[LDA] HfSeTe (space group P-6m2), -0.5% biaxial strain in the (0001) plane: E(ε) − E(0) = 0.397 meV per atom, average in-plane stress (tensile positive) = -0.567 GPa
[HSE06@PBE] orthorhombic lithium thiogallate: calculated energy gap = 4.1 eV [experiment: band gap 4.15 eV (orthorhombic Pna21, single crystal, optical absorption)]
[GLLB-SC] Cd3SSe3Zn (space group Cm, no. 8): electron band mass = 0.12 m_0
[LDA] AlBaHSi (space group P3m1, no. 156), (0001) in-plane biaxial strain of -1%: electron band mass = 0.25 m_0
[LDA] orthorhombic tridymite (SiO2) (space group C2221), -1% uniaxial strain along [010]: electron band mass = 0.64 m_0 [experiment: SiO2 (amorphous): electron mass 0.5 m_e (film, tunnelling effective mass, thermally grown thin oxide, Fowler-Nordheim tunnelling)]
[PBE] ordered Sn0.125Ge0.125Si0.75 (space group P-42m, no. 111), +2.25% axial strain in the [110] direction (remark: without LO-TO splitting): highest-frequency Γ mode without LO–TO splitting = 456 1/cm
[r2SCAN] CoNi4Si10 (space group I4/m): unit cell dimension a = 8.453 angstrom, unit-cell parameter c = 5.358 angstrom, crystal density = 4.984 g/cc, average nearest-neighbour interatomic distance = 2.306 angstrom, minimum distance from Si to its nearest neighbors = 2.303 angstrom, maximum first-shell bond length around silicon = 2.325 angstrom
[WC] L10 AuAg (space group P4/mmm) (remark: doubtful): average Fermi velocity = 11.98 10⁵ m/s
[HSEsol] HfO2S3SeZr, freestanding sheet, biaxial strain ε_∥ = -2% (remark: doubtful): electron affinity (EA) = 3.7 eV
[PBEsol] NbSe2, sheet, +0.5% uniaxial strain in its plane, at right angles to a shortest lattice vector: electron work function = 5.6 eV
[r2SCAN] C3HfTi2 (space group I4/mmm, no. 139): calculated energy gap = 0.0 eV
[r2SCAN] B2NSb (space group P3m1, no. 156), using the B2NAs cell parameters: total DOS at the Fermi energy = 0.220 states/eV per atom
[rev-vdW-DF2] BN2Sc (space group P-6m2, no. 187): calculated energy gap = 0.0 eV
[r²SCAN+D3(BJ)] In2S3 (indium sulfide) (space group R-3m, no. 166): calculated energy gap = 0.8 eV [experiment: In2S3 (β, I41/amd): band gap 2.0 eV]
[SevenNet-0+D3(BJ) (machine-learned potential)] CdCs2O6Se2 (space group R-3m, no. 166): formation energy from the elements = -1.4 eV per atom
[SevenNet-0+D3(BJ) (machine-learned potential)] BrHg3O4P (space group P213, no. 198) (remark: without LO-TO splitting): highest-frequency Γ mode without LO–TO splitting = 919 1/cm
[LDA] MoS2Se2W (space group P-6m2, no. 187), +0.5% axial strain in the [1-100] direction: V/N = 18 Å3/atom
[LDA] BGaP2 (space group P3m1, no. 156), (0001) in-plane biaxial strain of +1%: calculated energy gap = 0.4 eV
[GW (G₀W₀@LDA)] cubic perovskite barium titanate, under +3.6% shear between [001] and [110]: calculated lowest direct bandgap = 3.017 eV [experiment: unstrained BaTiO3 (Pm-3m): band gap 3.41 eV (thermal gap from high-temperature equilibrium conductivity (above 600 C), conductivity minimum vs PO2)]
[MACE-MPA-0 (machine-learned potential)] Li5OP (space group F-43m, no. 216): V/N = 15 Å3/atom
[PBE] AlCu3In2O6 (space group C2/m, no. 12), at 3 GPa: unit cell dimension a = 11.68 angstrom, b = 3.149 angstrom, unit-cell parameter c = 9.457 angstrom, crystal density = 5.949 g/cc, average nearest-neighbour interatomic distance = 1.910 angstrom, minimum distance from O to its nearest neighbors = 1.821 angstrom
[MACE-MPA-0 (machine-learned potential)] CdS (cadmium sulfide) (space group R-3m, no. 166), using the MnS cell parameters: shear modulus (VRH average) = 47.73 GPa, isotropic Young's modulus in the Voigt–Reuss–Hill (VRH) scheme = 131.9 GPa, elastic tensor component C11 = 332.3 GPa, elastic tensor component C12 = 113.1 GPa, elastic tensor component C44 = 25.25 GPa, Poisson's ratio (Hill) = 0.382 [experiment: unstrained CdS (hexagonal, P63mc): shear modulus 15 GPa (polycrystal, 293 K), Young's modulus 42 GPa (polycrystal, 293 K), Poisson's ratio 0.38 (polycrystal, 293 K)]
[revPBE] BiPPbSn (space group R3m, no. 160): formation energy from the elements = 0.2 eV per atom
[PBEsol] Ga6AlSb7 (space group Imm2), +0.5% biaxial strain in the (001) plane: V/N = 29 Å3/atom